When lithium niobate-type zinc metagermanate (biaxially strained by +2% in the (10-10) plane) is calculated with GLLB-SC, the calculated E_g (direct) is 2.490 eV.
We ran DFT-HSE06 on ordered CuGa0.5Al0.5O2 in P-3m1 and found that its calculated E_g (direct) is 3.925 eV.
When Sr2AlTaO6 in P4/mmm (+1.2% shear strain between [001] and [100]) is calculated with DFT-PBE, the calculated E_g (direct) is 1.705 eV.
We ran GFN1-xTB (tight binding) on a two-dimensional (2D) nanosheet of MoSSe (+0.75% in-plane uniaxial strain perpendicular to the shortest lattice vector) and found that its calculated E_g (direct) is 1.335 eV.
We ran GW (G₀W₀@PBE) on ordered Mg0.5Zn0.5S0.5Se0.5 in Pmm2 and found that its calculated E_g (direct) is 3.104 eV.
We ran DFT-PBE on ordered In0.75Ga0.25AlO3 in R3 (under 10 GPa pressure) and found that its calculated E_g (direct) is 3.049 eV.
When Zr3GeO8 in I-42m is calculated with AM05, the calculated E_g (direct) is 4.119 eV.
We ran PBE+D3(BJ) on ordered Cd0.5Zn0.5Te in P-4m2 (biaxially strained by +2.4% in the (110) plane) and found that its calculated E_g (direct) is 0.704 eV.
When hexagonal perovskite cesium magnesium chloride (biaxially strained by -4.5% in the (0001) plane) is calculated with DFT-HSE06, the calculated E_g (direct) is 6.728 eV. Measurements on unstrained CsMgCl3 (P63/mmc) find a band gap of 8.5 eV.
When K2TaNbO6 in R3m (at 4 GPa) is calculated with HSE06@PBE, the calculated E_g (direct) is 3.877 eV.
When Hf3SSe5 in R3 (biaxially strained by -0.5% in the (0001) plane) is calculated with DFT (LDA), the calculated E_g (direct) is 1.135 eV.
We ran mBJ on Zn3TeO6 (zinc orthotellurate) in R3 and found that its calculated E_g (direct) is 2.959 eV.
When a sheet of Mo2SSe3 is calculated with DFT-PBE, the calculated E_g (direct) is 1.476 eV.
We ran DFT-HSE06 on MoHfLi2O6 in R3 and found that its calculated E_g (direct) is 4.598 eV.
We ran DFT-PBEsol on FeRuTi2O6 in R3 (under 1.5 GPa pressure) and found that its calculated E_g (direct) is 0.607 eV.
We ran DFT-r2SCAN on Nb2Pb4O9 in P-3m1 (under 8 GPa pressure) and found that its calculated E_g (direct) is 2.412 eV.